Computed values

r2SCAN gives HfO2 (Pca21) a bulk modulus divided by modulus of rigidity of 1.87, a longitudinal wave speed c<sub>L</sub> of 6.03 km/s, a sound velocity v<sub>T</sub> (shear mode) of 3.37 km/s, a mean sound velocity v<sub>m</sub> of 3.75 km/s, a Debye temp. of 500 K and a κ<sub>L</sub>,min of 1.4 W/mK. In the lab, HfO2 (P21/c) shows a Debye temperature of 484 K (polycrystal, from elastic constants, from sonic-resonance elastic moduli).

r2SCAN predicts that ordered Mg<sub>0.5</sub>Zn<sub>0.5</sub>SiAs<sub>2</sub> (I-4) has a bulk modulus divided by modulus of rigidity of 1.82, a longitudinal wave speed c<sub>L</sub> of 5.45 km/s, a sound velocity v<sub>T</sub> (shear mode) of 3.07 km/s, a mean sound velocity v<sub>m</sub> of 3.42 km/s, a Debye temp. of 360 K and a κ<sub>L</sub>,min of 0.81 W/mK.

r2SCAN gives AuIrSe4 (P2/m) a bulk modulus divided by modulus of rigidity of 1.42, a longitudinal wave speed c<sub>L</sub> of 3.45 km/s, a sound velocity v<sub>T</sub> (shear mode) of 2.08 km/s, a mean sound velocity v<sub>m</sub> of 2.30 km/s, a Debye temp. of 244 K and a κ<sub>L</sub>,min of 0.54 W/mK.

r2SCAN+rVV10 predicts that Ni2PdTe6 (P-31m) (remark: metallic, and in good metals electrons carry most of the heat) has a bulk modulus divided by modulus of rigidity of 2.11, a longitudinal wave speed c<sub>L</sub> of 3.46 km/s, a sound velocity v<sub>T</sub> (shear mode) of 1.87 km/s, a mean sound velocity v<sub>m</sub> of 2.08 km/s, a Debye temp. of 217 K and a κ<sub>L</sub>,min of 0.49 W/mK.

r2SCAN gives AgBa<sub>2</sub>Ge<sub>4</sub>Zn<sub>3</sub> (P-4m2) (remark: metallic, and in good metals electrons carry most of the heat) a bulk modulus divided by modulus of rigidity of 1.68, a longitudinal wave speed c<sub>L</sub> of 4.08 km/s, a sound velocity v<sub>T</sub> (shear mode) of 2.35 km/s, a mean sound velocity v<sub>m</sub> of 2.61 km/s, a Debye temp. of 277 K and a κ<sub>L</sub>,min of 0.62 W/mK.

r2SCAN predicts that BaCl<sub>2</sub>O<sub>8</sub> (Fddd) has a bulk modulus divided by modulus of rigidity of 2.58, a longitudinal wave speed c<sub>L</sub> of 4.10 km/s, a sound velocity v<sub>T</sub> (shear mode) of 2.07 km/s, a mean sound velocity v<sub>m</sub> of 2.32 km/s, a Debye temp. of 287 K and a κ<sub>L</sub>,min of 0.79 W/mK.

r2SCAN gives Mo<sub>2</sub>NiRh (Pmmn) (remark: metallic, and in good metals electrons carry most of the heat) a bulk modulus divided by modulus of rigidity of 2.25, a longitudinal wave speed c<sub>L</sub> of 6.37 km/s, a sound velocity v<sub>T</sub> (shear mode) of 3.36 km/s, a mean sound velocity v<sub>m</sub> of 3.76 km/s, a Debye temp. of 468 K and a κ<sub>L</sub>,min of 1.3 W/mK.

r2SCAN+U gives MoNiO<sub>4</sub> (Cmcm) a bulk modulus divided by modulus of rigidity of 1.64, a longitudinal wave speed c<sub>L</sub> of 5.34 km/s, a sound velocity v<sub>T</sub> (shear mode) of 3.10 km/s, a mean sound velocity v<sub>m</sub> of 3.44 km/s, a Debye temp. of 439 K and a κ<sub>L</sub>,min of 1.2 W/mK.

r2SCAN gives Ga<sub>2</sub>HfZr<sub>2</sub> (P4/mbm) (remark: metallic, and in good metals electrons carry most of the heat) a bulk modulus divided by modulus of rigidity of 1.64, a longitudinal wave speed c<sub>L</sub> of 5.11 km/s, a sound velocity v<sub>T</sub> (shear mode) of 2.96 km/s, a mean sound velocity v<sub>m</sub> of 3.29 km/s, a Debye temp. of 363 K and a κ<sub>L</sub>,min of 0.84 W/mK.

r2SCAN gives cubic HoPd₂Sn (#225) (remark: metallic, and in good metals electrons carry most of the heat) a bulk modulus divided by modulus of rigidity of 4.58, a longitudinal wave speed c<sub>L</sub> of 3.81 km/s, a sound velocity v<sub>T</sub> (shear mode) of 1.57 km/s, a mean sound velocity v<sub>m</sub> of 1.77 km/s, a Debye temp. of 198 K and a κ<sub>L</sub>,min of 0.54 W/mK.

r2SCAN predicts that CaCd<sub>2</sub> (Imma) (remark: metallic, and in good metals electrons carry most of the heat) has a bulk modulus divided by modulus of rigidity of 2.58, a longitudinal wave speed c<sub>L</sub> of 3.38 km/s, a sound velocity v<sub>T</sub> (shear mode) of 1.71 km/s, a mean sound velocity v<sub>m</sub> of 1.91 km/s, a Debye temp. of 192 K and a κ<sub>L</sub>,min of 0.43 W/mK.

r2SCAN predicts that tetragonal UPdGa₅ (#123) (remark: metallic, and in good metals electrons carry most of the heat) has a bulk modulus divided by modulus of rigidity of 1.64, a longitudinal wave speed c<sub>L</sub> of 4.47 km/s, a sound velocity v<sub>T</sub> (shear mode) of 2.59 km/s, a mean sound velocity v<sub>m</sub> of 2.88 km/s, a Debye temp. of 324 K and a κ<sub>L</sub>,min of 0.77 W/mK.

r2SCAN+rVV10 gives CoPt<sub>2</sub>Te<sub>6</sub> (P-31m) (remark: metallic, and in good metals electrons carry most of the heat) a bulk modulus divided by modulus of rigidity of 1.62, a longitudinal wave speed c<sub>L</sub> of 3.37 km/s, a sound velocity v<sub>T</sub> (shear mode) of 1.96 km/s, a mean sound velocity v<sub>m</sub> of 2.17 km/s, a Debye temp. of 224 K and a κ<sub>L</sub>,min of 0.49 W/mK.

r2SCAN gives YNiCu (P-6m2) (remark: metallic, and in good metals electrons carry most of the heat) a bulk modulus divided by modulus of rigidity of 4.66, a longitudinal wave speed c<sub>L</sub> of 4.38 km/s, a sound velocity v<sub>T</sub> (shear mode) of 1.79 km/s, a mean sound velocity v<sub>m</sub> of 2.02 km/s, a Debye temp. of 232 K and a κ<sub>L</sub>,min of 0.65 W/mK.

r2SCAN gives NiPtRhTi (Pmmm) (remark: metallic, and in good metals electrons carry most of the heat) a bulk modulus divided by modulus of rigidity of 1.88, a longitudinal wave speed c<sub>L</sub> of 5.73 km/s, a sound velocity v<sub>T</sub> (shear mode) of 3.19 km/s, a mean sound velocity v<sub>m</sub> of 3.56 km/s, a Debye temp. of 444 K and a κ<sub>L</sub>,min of 1.2 W/mK.